Calculated properties

Cu3TaSe2S2 in Cmm2, +1% biaxial strain in the (001) plane / PET-MAD-S 1.6 (machine-learned potential) / cell volume per atom 22 Å³/atom
rutile-type CaBr2, 1 GPa / r²SCAN / cell volume per atom 33 Å³/atom; vs experiment: CaBr2 (Pnnm) at ambient pressure: volume = 32.74 Å³/atom (diffraction)
CuAu-type NaBi, 0.5 GPa / revPBE / cell volume per atom 30 Å³/atom
tetragonal Mn2FeNi in No. 123, -2.25% strain applied along the [110] axis / MACE-MPA-0 (machine-learned potential) / cell volume per atom 12 Å³/atom
orthorhombic CeLaZn4 in No. 44, +0.75% isotropic strain within the (001) plane / MACE-MPA-0 (machine-learned potential) / cell volume per atom 22 Å³/atom
wurtzite BN, -3% strain applied along the [11-20] axis / PET-OMAD-S (machine-learned potential) / cell volume per atom 6 Å³/atom; vs experiment: unstrained BN (F-43m): volume = 5.91 Å³/atom (diffraction)
monoclinic Ba2LaNbO6 in No. 12, -2% isotropic strain within the (001) plane / GGA-PBEsol / cell volume per atom 16 Å³/atom; vs experiment: unstrained Ba2LaNbO6 (C2/m): volume = 15.61 Å³/atom (300 K, diffraction)
orthorhombic RuAg in No. 65 / MACE-MPA-0 (machine-learned potential) / cell volume per atom 16 Å³/atom
hcp Co in P63/mmc / WC / cell volume per atom 10 Å³/atom; vs experiment: volume = 11.08 Å³/atom (diffraction)
Ba2BiTaO6 in C2/m, -1% biaxial strain in the (100) plane / WC / cell volume per atom 16 Å³/atom
3R-WS2 in No. 160, -2.25% isotropic strain within the (0001) plane / PBE+D3(BJ) / cell volume per atom 17 Å³/atom; vs experiment: unstrained WS2 (R3m): volume = 17.74 Å³/atom (diffraction)
SiGe3 in P3m1 / GGA-PBEsol / cell volume per atom 22 Å³/atom